First-principles data

omeiite (OsAs2) (space group Pnnm), +1.5% biaxial strain in the (010) plane; r²SCAN (remark: doubtful); electron band mass: 0.32 mₑ
cubic AgCu₂Al (space group F4̄3m); WC; mean atomic volume: 13.6 Å3/atom
A-type Y2O3 (space group P-3m1), +2% biaxial strain in the (10-10) plane; CHGNet 0.3.0 (machine-learned potential); E_strained − E_unstrained: 2.335 meV atom⁻¹; half-trace of the in-plane stress tensor (compression negative): 1.772 GPa
tetragonal WO₃ (space group P4̄2₁m), +1.5% uniaxial strain along [110]; PBEsol; calculated minimum direct energy gap: 1.337 eV [measured: unstrained WO3 (P21/c): smallest direct gap = 3.5 eV (direct optical gap, photoelectrochemical)]
rhombohedral PbZnTe₂ (space group R3m); PET-OMAD-S (machine-learned potential); mean atomic volume: 35.7 Å3/atom
monoclinic PtSSe (space group C2); PET-OMat-S (machine-learned potential) (remark: doubtful: it includes the strain energy of another functional's geometry); formation enthalpy: -0.35 eV atom⁻¹
tetragonal PbCuOF (space group P4/nmm); SevenNet-0 (machine-learned potential); mean atomic volume: 14.4 Å3/atom
wurtzite InSb (space group P6₃mc); r²SCAN (remark: without LO-TO splitting); highest phonon wavenumber at q = 0 (without LO–TO splitting): 176 cm⁻¹ [measured: InSb (zinc blende, F-43m): highest zone-centre phonon = 180 cm⁻¹ (Raman spectroscopy)]